Simulation summary

With HSE06 hybrid DFT, we obtain for Fe11Si5 (space group Pm-3m, no. 221) (remark: doubtful: the average over energy may be far from the value at the Fermi level itself, and can even change the other way) a spin polarization P close to the Fermi level of -40.20 %.
With r2SCAN meta-GGA, we obtain for the (100) surface plane of EuRh2Ge2 (space group I4/mmm, no. 139) (4.1 Å thick film) a spin polarization P close to the Fermi level of 44.52 % and a largest local magnetic moment (spin contribution) of 6.862 Bohr magnetons.
With r2SCAN+rVV10, we obtain for Ni on the Rh site in Rh2Pd (space group I4/mmm, no. 139) (substituted fraction x = 1/18) a spin polarization P close to the Fermi level of 4.87 %, a net spin magnetic moment per cell of 11.3 Bohr magnetons and a largest local magnetic moment (spin contribution) of 1.117 Bohr magnetons.
With rVV10, we obtain for As on the Te site (next to 2 Mo and 1 V) in V2WMoTe8 (space group Pmm2, no. 25) (substituted fraction x = 1/16) (remark: doubtful: the average over energy may be far from the value at the Fermi level itself, and can even change the other way) a spin polarization P close to the Fermi level of -12.57 %.
Calculations on Co substituting for Mn in L12 MnPt3 (space group Pm-3m) (1 in 8) with SOGGA yield a spin polarization P close to the Fermi level of 12.83 %, a net spin magnetic moment per cell of 32.58 Bohr magnetons and a largest local magnetic moment (spin contribution) of 3.690 Bohr magnetons.
With DFT (PBEsol), we obtain for the (110) surface plane of Mn2Zn5 (space group C2/c, no. 15) (8.6 Å thick film) (remark: not the ground state; doubtful) a spin polarization P close to the Fermi level of -41.23 %.
Calculations on the (010) surface plane of CoNiCu4 (space group Cm, no. 8) (3.7 Å thick film) with r2SCAN meta-GGA (remark: doubtful) yield a spin polarization P close to the Fermi level of -35.19 %.
With DFT (PBEsol), we obtain for Cu3Nb2O8 (space group P-1, no. 2) (remark: not the ground state) a spin polarization P close to the Fermi level of -8.57 %, a Voigt–Reuss–Hill shear modulus of 48.10 GPa, a Young's modulus (Voigt–Reuss–Hill average) of 126.1 GPa, a largest local magnetic moment (spin contribution) of 0.542 Bohr magnetons, a Poisson's ratio (Voigt–Reuss–Hill average) of 0.311 and a speed of sound (longitudinal, polycrystalline) of 5.579 km/s. In experiments on it, the ordered moment is 0.69 μB (triclinic, polar helicoidal magnetic phase, powder, for Cu, 1.6 K).
With r2SCAN meta-GGA, we obtain for the (110) surface of Hf2MnIr (space group P4/mmm) (9.0 Å film) a spin polarization P close to the Fermi level of -28.56 % and a largest local magnetic moment (spin contribution) of 3.785 Bohr magnetons.
With DFT (PBEsol), we obtain for Co substituting for Cu in L10 AuCu (space group P4/mmm) (1 in 16) (remark: doubtful) a spin polarization P close to the Fermi level of -27.38 %.
Calculations on the (100) surface plane of LuCoH3 (space group Cmcm, no. 63) (5.3 Å thick film) with HSE06 hybrid DFT (remark: doubtful) yield a spin polarization P close to the Fermi level of -1.03 %.
With r2SCAN meta-GGA, we obtain for a neutral Ni vacancy in ScNi4Cu (space group F-43m, no. 216) (24-atom supercell) a spin polarization P close to the Fermi level of -36.46 %, a net spin magnetic moment per cell of 4.831 Bohr magnetons and a largest local magnetic moment (spin contribution) of 0.454 Bohr magnetons.
With HSE06 hybrid DFT, we obtain for Ba on the Sr site in Sr2TiRuO6 (space group Fm-3m, no. 225) (substituted fraction x = 1/8) a spin polarization P close to the Fermi level of -97.11 %, a net spin magnetic moment per cell of 8 Bohr magnetons and a largest local magnetic moment (spin contribution) of 1.296 Bohr magnetons.
Calculations on Hf on the Zr site in Mg2ZrNi9 (space group R-3m, no. 166) (substituted fraction x = 1/4) with vdW-DF2 (remark: doubtful) yield a spin polarization P close to the Fermi level of -4.13 %, a net spin magnetic moment per cell of 2.24 Bohr magnetons and a largest local magnetic moment (spin contribution) of 0.070 Bohr magnetons.
With MS-B86bl, we obtain for Hf on the Nb site in C15 NbCo2 (space group Fd-3m, no. 227) (substituted fraction x = 1/8) a spin polarization P close to the Fermi level of 9.78 % and a largest local magnetic moment (spin contribution) of 1.324 Bohr magnetons.
With r2SCAN meta-GGA, we obtain for Ni substituting for Co in Y2RuCo (space group P4/mmm) (1 in 8) a spin polarization P close to the Fermi level of -26.38 %.
Calculations on the (100) surface of FePd3Cu (space group Cmcm) (3.9 Å film) with DFT-LDA (remark: doubtful) yield a spin polarization P close to the Fermi level of -59.89 %.
With rMS-RPBEl, we obtain for the (110) surface plane of Rh2CoAl (space group Fm-3m, no. 225) (8.3 Å thick film) (remark: doubtful) a spin polarization P close to the Fermi level of -32.90 %.
Calculations on Mg on the In site in U2Ni2In (space group P4/mbm, no. 127) (substituted fraction x = 1/6) with DFT (PBEsol) (remark: doubtful: the average over energy may be far from the value at the Fermi level itself, and can even change the other way) yield a spin polarization P close to the Fermi level of 50.75 %.
With DFT (PBEsol), we obtain for the (0001) surface of Fe9PtPd2 (space group P-3m1) (6.4 Å film) (remark: doubtful) a spin polarization P close to the Fermi level of -66.21 %.
With r2SCAN meta-GGA, we obtain for a neutral In antisite on the Pd site in Heusler ErPd2In (32-atom supercell) a spin polarization P close to the Fermi level of -64.57 % and a largest local magnetic moment (spin contribution) of 2.867 Bohr magnetons.
With v2-sregTM, we obtain for Cd on the Al site in TiFe2Al (space group P4/mmm, no. 123) (12.5% Cd-doped) (remark: doubtful: the average over energy may be far from the value at the Fermi level itself, and can even change the other way) a spin polarization P close to the Fermi level of -50.30 %.
Calculations on Mn substituting for Co (next to 4 Sc and 4 Zr) in Sc2ZrCo3 (space group P-3m1) (1 in 18) with DFT (PBEsol) yield a spin polarization P close to the Fermi level of 11.87 % and a largest local magnetic moment (spin contribution) of 0.510 Bohr magnetons.
With optPBE-vdW, we obtain for a neutral O vacancy (next to 2 Bi) in Ba4FeBi3O12 (space group Im-3m, no. 229) (40-atom supercell) (remark: doubtful) a spin polarization P close to the Fermi level of -27.53 % and a net spin magnetic moment per cell of 7.876 Bohr magnetons.